{"formula": "ordered Zn0.5Cd0.5O", "sg": "P4/mmm", "case": "+2.4% uniaxial strain parallel to [001]", "xc": "GGA-PBEsol", "remark": "without LO-TO splitting", "ω_max(Γ) [cm⁻¹]": 425}
{"formula": "niobium-germanium", "sg": "Pm-3m", "xc": "HSE", "computed band gap [eV]": 0.0, "lab value": "Nb3Ge (phase not stated): band gap = 0 eV (a metal, no gap)"}
{"formula": "Mo3Ru", "sg": "P2/m", "xc": "GGA-PBEsol", "atomic volume [Å³/atom]": 15}
{"formula": "Ge1 S5 Sb2 Sn1", "sg": "R3m", "xc": "rVV10", "atomic volume [Å³/atom]": 25}
{"formula": "C4 Si1 Ti1 W2", "sg": "P3m1", "case": "+2% (0001) biaxial strain", "xc": "r²SCAN", "computed band gap [eV]": 0.0}
{"formula": "HfNb2O4", "sg": "I41/amd", "xc": "PBEsol+DMFT", "maximum long-time d-shell magnetic moment in the paramagnetic phase [μB]": 0.128, "maximum short-time (τ = 0) d-shell moment [μB]": 1.568, "mass enhancement m*/m": 1.187}
{"formula": "As3 La6 Sb1 Se2", "sg": "C2", "case": "at the lattice parameters of Y6SbAs3Se2", "xc": "r²SCAN", "density of states N(E) averaged over approximately EF ± 0.4 eV [states/eV per atom]": 0.292}
{"formula": "chalcopyrite magnesium silicon arsenide", "xc": "r²SCAN", "ρ [g cm⁻³]": 3.589, "average nearest-neighbor distance ⟨dNN⟩ [Å]": 2.424, "cell length a [Å]": 5.916, "unit-cell edge length c [Å]": 10.69, "mean bond length between the Mg site and its 4 nearest neighbours [Å]": 2.617, "lab value": "a = 5.908, c = 10.6 Å"}
{"formula": "ordered Si0.5Ge0.5", "sg": "R-3m", "xc": "r²SCAN", "cell length a [Å]": 3.927, "unit-cell edge length c [Å]": 38.48, "ρ [g cm⁻³]": 3.906, "average nearest-neighbor distance ⟨dNN⟩ [Å]": 2.394, "shortest Ge–neighbor distance in the first coordination shell [Å]": 2.403, "distance from germanium to the furthest atom in its first coordination sphere [Å]": 2.446}
{"formula": "Hf2CSi", "sg": "P63/mmc", "xc": "HSE", "remark": "without LO-TO splitting", "ω_max(Γ) [cm⁻¹]": 599}
{"formula": "ordered GaTe0.25Se0.75", "sg": "Pm", "xc": "evGW0@r2SCAN", "computed band gap [eV]": 1.4}
{"formula": "Mg1 O2 Sn1", "sg": "I4mm", "case": "+1% (100) biaxial strain, out-of-plane dimension fixed", "xc": "PET-OMat-S+D3(BJ) (machine-learned potential)", "remark": "without LO-TO splitting", "ω_max(Γ) [cm⁻¹]": 556}